- NiTiO3 (R-3, #148): SevenNet-0 (machine-learned potential) volume 10.5 Å³/atom
- PbCdSn4S6 (P2/m, #10): DFT (r2SCAN) volume 24.3 Å³/atom
- B2 PdAl (Pm-3m, #221): hybrid DFT (HSE06) volume 14.2 Å³/atom
- C4H8N2S2 (C2/c, #15): r²SCAN+rVV10 volume 9.2 Å³/atom; vs experiment: volume 9.57 Å³/atom (273 K, diffraction)
- Cd2SiTe4 (I-42m, #121): AM05 volume 34.1 Å³/atom
- Cs2In3I2Br3 (C2/m, #12): hybrid DFT (HSE06) volume 45.7 Å³/atom
- MgZrF6 (P4/mmm), +2.4% biaxial strain in the (001) plane: hybrid DFT (HSE06) volume 17.5 Å³/atom
- AgAl5 (P-3m1, #164): PET-OMat-S (machine-learned potential) volume 16.6 Å³/atom
- CaMgMnGa2 (P4/mmm, #123): PET-OMat-S (machine-learned potential) volume 21.4 Å³/atom
- La4HF3Cl8 (Imm2, #44), at 1 GPa: HSE06+D3 volume 23.1 Å³/atom
- CuGeO3 (P21/c), +3% biaxial strain in the (001) plane: DFT (r2SCAN) volume 10.7 Å³/atom; vs experiment: unstrained CuGeO3 (Pmma): volume 11.98 Å³/atom (diffraction)
- WMo2Se6 (P-6m2, #187), (0001) biaxial strain, ε = -1.5%: GFN1-xTB (tight binding) (remark: doubtful: it relaxed to a cell whose proportions differ from the given one's by over 8%) volume 19.6 Å³/atom